Simulation summary

DFT (PBE) gives the (11-20) surface of Al5As2P3 (No. 160) (5.9 Å slab) an ionisation energy of 5.5 eV.
MACE-MPA-0 (machine-learned potential) gives Cs4SeTe5 (No. 8) (remark: doubtful: it relaxed to a cell whose proportions differ from the given one's by over 8%) a bulk modulus B of 10 GPa.
DFT (PBEsol) gives a neutral Se vacancy (4-fold site) in GaTa4Se8 (F-43m) (26-atom cell, from the pure elements) a formation energy of 2.9 eV.
Experiment gives bulk YN (Fm-3m) a smallest direct gap of 1.45 eV (powder, optical absorption edge). DFT (PBE) gives the (001) surface of rock-salt yttrium mononitride (No. 225) (12.3 Å slab) a theoretical Eg^dir of 0.245 eV.
DFT (PBEsol) predicts that V substituting for Hf in C15 HfZn2 (Fd-3m) (1 in 8) (remark: doubtful) has a substitution energy of 0.5 eV.
HSE06 hybrid DFT predicts that GeO4Sn (No. 113) has a theoretical Eg^dir of 2.842 eV.
As measured, SiO2 (amorphous) has a mean surface energy of 0.259 J/m² (296 K, surface enthalpy, dried precipitated silica gel, heat of solution calorimetry). PBE+D3(BJ) predicts that the (110) surface of orthorhombic tridymite (silicon dioxide) (No. 20) (13.2 Å slab) (remark: doubtful: it includes the strain energy of another functional's geometry) has a surface energy of 1.8 J/m².
DFT (PBEsol) gives the (11-20) surface of hexagonal zinc(II) sulfide (5.7 Å slab) an average nearest-neighbor distance of 2.264 Å, a slab thickness between the outermost nuclei of 4.024 Å and a minimum nearest-neighbour distance of 2.237 Å.
DFT (PBEsol) gives the (111) surface of LaB6 (lanthanum hexaboride) (No. 221) (11.9 Å slab) a surface energy of 1.8 J/m².
DFT-LDA gives the scandium indium nitride ScInN2 (No. 123) a length of lattice vector a of 3.194 Å, a unit cell dimension c of 4.569 Å, a density of 6.691 g/cm^3, an average nearest-neighbor distance of 2.258 Å and a minimum nearest-neighbour distance of 2.258 Å.
DFT (PBE) gives Rb2MgZnH6 (Fm-3m) an electron effective mass m* of 0.28 m_e.
LAK predicts that the (100) surface of lithium carbide LiC (No. 71) (5.4 Å slab) has a theoretical Eg^dir of 3.912 eV.
DFT (PBEsol) predicts that the (010) surface of GeHfO7Sc2 (No. 8) (8.8 Å slab) has a surface energy of 1.2 J/m².
optB88-vdW gives PTe2TiZr (No. 12) a DOS within ~0.2 eV of EF of 0.451 states/eV per atom.
DFT (PBE) predicts that the Fe-Co compound Fe2Co5 (No. 12) has a formation energy from the elements of 0.0 eV/atom.
DFT (PBE) gives Pt3Au (Pm-3m) (remark: doubtful: it includes the strain energy of another functional's geometry) a formation energy from the elements of 0.1 eV/atom.